Calculated properties

## PbGeSTe [Cm, no. 8]
SevenNet-0 (machine-learned potential) results
remark: doubtful: it relaxed to a cell whose proportions differ from the given one's by over 8%; without LO-TO splitting
highest Γ-point phonon frequency: 251 cm-1

## In5AlN5As [P3m1, no. 156]
r²SCAN results
mass per unit volume: 6.303 g/cm³
average distance from each atom to its closest neighbor: 2.131 angstrom
unit-cell parameter a: 3.537 angstrom
c-axis lattice parameter: 18.14 angstrom
avg. NN distance at the N site (4 neighbors): 2.142 angstrom

## Pb4SSe2Te [R3m, no. 160], at p = 3 GPa
GFN1-xTB (tight binding) results
min. optical phonon freq. at Γ (imag. as negative): 30.31 cm-1

## Li2MgSiSe4 [I-4, no. 82]
HSE results
E_f: -1.11 eV atom⁻¹

## GePb3C3Sn [Amm2]
r²SCAN results
V/N: 21.0 Å³/atom

## A15 Nb3Ir, (001) biaxial strain, ε = +1%
HSE results
V/N: 17.1 Å³/atom
measured: unstrained Nb3Ir (Pm-3n): volume 16.92 Å³/atom (diffraction)

## Th4N4BrF3 [I4mm, no. 107]
ωB97X results
calculated smallest valence-to-conduction band gap at the same k-point: 8.815 eV

## V3PdN [Pm-3m, no. 221]
LDA results
remark: without LO-TO splitting
highest Γ-point phonon frequency: 741 cm-1

## wurtzite boron phosphide, -2.4% uniaxial strain parallel to [0001]
MACE-MPA-0 (machine-learned potential) results
V/N: 11.6 Å³/atom
measured: unstrained BP (F-43m): volume 11.68 Å³/atom (diffraction)

## silver bismuth sulfide [P-4m2, no. 115]
HSE results
calculated smallest valence-to-conduction band gap at the same k-point: 0.775 eV

## TiVSi [P4/nmm, no. 129]
HSE results
E_f: -0.79 eV atom⁻¹

## In2Ga3NAs4 [R3m, no. 160]
PET-MAD-S 1.6 (machine-learned potential) results
bulk elastic modulus: 69 GPa

## Cd3BeSeTe3 [R3m]
PET-OMAD-S (machine-learned potential) results
modulus of rigidity (Hill average): 16.32 GPa
E_Hill: 43.74 GPa
elastic stiffness constant C11: 66.28 GPa
elastic stiffness constant C12: 31.17 GPa
elastic stiffness constant C13: 32.79 GPa
elastic stiffness constant C33: 88.35 GPa

## YFI2 [P63/mmc], -1.5% biaxial strain in the (11-20) plane
HSE06+D3 results
min. optical phonon freq. at Γ (imag. as negative): 12.99 cm-1

## sulfur dioxide [P2_1, no. 4], at p = 6 GPa
rVV10 results
remark: without LO-TO splitting
highest Γ-point phonon frequency: 1201 cm-1
measured: SO2 (Aea2) at ambient pressure: highest zone-centre phonon 1322 cm⁻¹ (infrared absorption)

## Hf3FeCo2Pt6 [C2/m, no. 12]
GGA-PBEsol results
remark: doubtful: it relaxed to a cell whose proportions differ from the given one's by over 8%
HfCoPt2–HfFePt2 mixing energy (P4/mmm endmembers as reference): 5.226 meV atom⁻¹
Poisson's ratio νH in the Hill approximation: 0.280
polycrystalline P-wave velocity: 4.768 km s⁻¹
speed of sound (shear waves, polycrystal): 2.636 km s⁻¹
θD from the mean sound velocity: 356.2 K

## Rb2Cu2SeTe [P-6m2, no. 187]
PET-MAD-S 1.6 (machine-learned potential) results
modulus of rigidity (Hill average): 21.37 GPa
E_Hill: 53.06 GPa
elastic stiffness constant C11: 83.74 GPa
elastic stiffness constant C12: 29.87 GPa
elastic stiffness constant C13: 14.07 GPa
elastic stiffness constant C33: 44.83 GPa

## SrTiN2 [P4/nmm, no. 129]
GW (G₀W₀@PBE) results
calculated electronic band gap: 1.96 eV
measured: band gap 1.63 eV (polycrystal, optical absorption edge)

## body-centered cubic vanadium
LDA results
V/N: 12.6 Å³/atom
measured: volume 13.86 Å³/atom (diffraction)

## Pb4Mg3Se2Te5 [R3m, no. 160]
r²SCAN results
hole effective mass mh* harmonically averaged over directions: 0.962 m_0

## RhInO4 [P2_1/c, no. 14]
HISS results
bulk elastic modulus: 212 GPa

## Ga5NAs4 [I-4m2]
GFN1-xTB (tight binding) results
bulk elastic modulus: 62 GPa

## YPdIn [P-62m, no. 189]
r²SCAN results
mass per unit volume: 7.890 g/cm³
average distance from each atom to its closest neighbor: 2.874 angstrom
unit-cell parameter a: 7.697 angstrom
c-axis lattice parameter: 3.817 angstrom
average distance between Pd and its 9 nearest neighbours: 2.945 angstrom
measured: a = 7.649, c = 3.819 Å (Fe2P type)

## Pd2Au [I4/mmm, no. 139]
rSCAN results
DOS near EF (about ±0.2 eV): 1.280 states/eV per atom
⟨vF⟩: 3.061 10⁵ m/s

## sodium sulfide [P4_2/mnm, no. 136]
OFR2 results
calculated smallest valence-to-conduction band gap at the same k-point: 1.877 eV

## MgScCu4 [F-43m, no. 216]
SevenNet-l3i5 (machine-learned potential) results
remark: without LO-TO splitting
highest Γ-point phonon frequency: 305 cm-1

## SnI2 [P3m1], +1.12% shear strain between [0001] and [1-100]
r²SCAN+rVV10 results
average distance from each atom to its closest neighbor: 3.182 angstrom
smallest first-neighbour distance of iodine: 3.180 angstrom
distance from iodine to the furthest atom in its first coordination sphere: 3.188 angstrom

## hafnon (hafnium silicate), -3% [110] uniaxial strain, lateral dimensions fixed
r²SCAN results
E_strain: 9.940 meV atom⁻¹
stress along the uniaxial loading direction (positive for tension): -10.10 GPa

## Hf2Zr3VN6 [P-62m, no. 189]
TM results
V/N: 11.3 Å³/atom

## PdBr4 [I41md]
rev-vdW-DF2 results
V/N: 27.1 Å³/atom

## Ca2La2O2S3 [C2/m, no. 12]
r²SCAN results
remark: without LO-TO splitting
highest Γ-point phonon frequency: 542 cm-1

## TlGaSSe [P6_3mc, no. 186]
LDA results
min. optical phonon freq. at Γ (imag. as negative): 17.67 cm-1